Calculated properties

| Compound | Space group | System | Method | Remark | Result | expt. |
|---|---|---|---|---|---|---|
| B2 TaW | - | - | r2SCAN | - | B_0 257 GPa | - |
| Li3Ga3VO8 | C2/m | - | PBE+U | - | average volume per atom 9.9 Å3/atom | - |
| Sn2CdS3 | P-3m1 | - | mBJ | doubtful | effective mass of electrons 0.24 m0 | - |
| Li2NaPb | Fm-3m | - | PET-OMat-S (machine-learned potential) | - | average volume per atom 21.7 Å3/atom | - |
| Ba2NdIn | Fm-3m | at the lattice parameters of Sr2NdIn | PBE | - | DOS near E_F (about ±0.2 eV) 2.349 states/eV per atom; avg. Fermi velocity v_F 1.260 10⁵ m/s; spin polarization near the Fermi level 60.06 %; maximum spin magnetic moment on a single atom 3.412 μB | - |
| Nb4W2C3 | C2/m | - | PBE | - | average volume per atom 13.6 Å3/atom | - |
| InGa3Te4 | P3m1 | at the lattice parameters of InGa3Se4 | PET-OMat-S+D3(BJ) (machine-learned potential) | - | Hill shear modulus 23.77 GPa; E_VRH 63.62 GPa; elastic stiffness constant C11 98.62 GPa; elastic stiffness constant C12 45.33 GPa; elastic stiffness constant C13 45.76 GPa; elastic stiffness constant C33 121.9 GPa | - |
| SnZnSeTe | - | 2D sheet | WC | - | calculated VBM–CBM gap 0.00 eV | - |
| TaMn2 | P63/mmc | -3% biaxial strain in the (10-10) plane, other dimensions held | PBEsol | - | DOS near E_F (about ±0.4 eV) 1.333 states/eV per atom; E_strained − E_unstrained 48.16 meV/atom; average in-plane stress (tensile positive) -21.84 GPa | - |
| Hf2NbO6 | P-3m1 | - | PBEsol | - | average volume per atom 10.5 Å3/atom | - |
| FePt | P-6m2 | at a pressure of 8 GPa | LDA | - | net magnetization 1.47 Bohr magnetons per atom | FePt (P4/mmm) at ambient pressure: saturation moment per atom 1.7 μB (magnetization) |
| VSi4C5 | Imm2 | at the lattice parameters of NbSi4C5 | PBE | - | DOS near E_F (about ±0.2 eV) 0.295 states/eV per atom; spin polarization near the Fermi level 98.61 %; maximum spin magnetic moment on a single atom 1.116 μB | - |
| Al4P2BiSb | Pmm2 | uniaxially strained by -1.2% along [010] | PBEsol | - | a-axis lattice constant 4.134 Å; lattice constant b 8.167 Å; length of lattice vector c 5.898 Å; crystal density 4.174 g/cc; mean nearest-neighbour distance 2.478 Å; smallest first-neighbour distance of bismuth 2.666 Å | - |
| CaCdCo2Al8 | Cmmm | - | MACE-MPA-0 (machine-learned potential) | - | Hill shear modulus 36.38 GPa; E_VRH 93.97 GPa | - |
| Eu2HgCd | Fm-3m | at the lattice parameters of Eu2HgIn | PBEsol | doubtful | DOS near E_F (about ±0.2 eV) 1.105 states/eV per atom; spin polarization near the Fermi level 49.96 % | - |
| CsBa2AsBr2 | P-6m2 | (0001) biaxial strain, ε = +1.5% | PBEsol | - | average volume per atom 40.7 Å3/atom | - |